First-principles data

Task: estimate the GGA-PBEsol result for 15R-SiC (-0.8% (11-20) biaxial strain) (remark: without LO-TO splitting).
Answer: highest zone-center phonon frequency 940 cm-1
In experiments on unstrained SiC (15R, R3m), the highest zone-centre phonon is 965 cm⁻¹ (Raman).

Task: estimate the ωB97X result for Cu2GaAlS4 (space group I-4).
Answer: calculated band gap 7.37 eV

Q: What does PET-OMat-S (machine-learned potential) give for Zr5SiN8 (space group R-3m)?
A: The elastic Debye temperature is 532.5 K.

Task: estimate the GGA-PBEsol result for MgZn2O3 (space group P-4m2).
Answer: calculated smallest direct gap 1.168 eV
As measured, MgZn2O3 (alloy, P63mc) has a band gap of 3.99 eV (film, optical transmission).

Task: estimate the r²SCAN+D3(BJ) result for SrCuAgGeSSe3 (space group P1).
Answer: calculated band gap 0.85 eV

Q: What does SevenNet-l3i5 (machine-learned potential) give for MgCo3Mn6O16 (space group P3m1) (remark: not the ground state)?
A: The bulk modulus is 125 GPa.

Task: estimate the r²SCAN+D3(BJ) result for rutile GeO2 (space group P42/mnm) (+3% shear strain between [001] and [110]).
Answer: lowest optical phonon at the zone centre (negative if imaginary) 163.2 cm⁻¹, mean electronic relative permittivity 3.987 and long-wavelength refractive index (mean over directions) 1.997
Measurements on unstrained GeO2 (P42/mnm) find an electronic permittivity of 4.4 (along c). Measurements on unstrained GeO2 (tetragonal, rutile, P42/mnm) find a refractive index of 2.05.

Task: estimate the r2SCAN meta-GGA result for CuHg2InSe4 (space group I-4) (+1% (001) biaxial strain) (remark: without LO-TO splitting).
Answer: highest zone-center phonon frequency 206 cm-1

Task: estimate the vdW-DF3-opt2 result for MgYCu2Ga2 (space group P-3m1).
Answer: volume 17.2 Å³/atom

Q: What does r2SCAN meta-GGA give for HfTiWPd (space group P4mm) (lattice fixed to that of HfTiNbPd)?
A: The phonon-limited resistivity at 300 K is 20.4 μΩ cm.

Q: What does r2SCAN meta-GGA give for Sn2Pb3Se2Te3 (space group R3m)?
A: The formation energy is -0.47 eV/atom.

Task: estimate the GGA-PBEsol result for HgAl2PbCl4 (space group C2/m).
Answer: density of states within about 0.2 eV of the Fermi level 0.233 states/eV per atom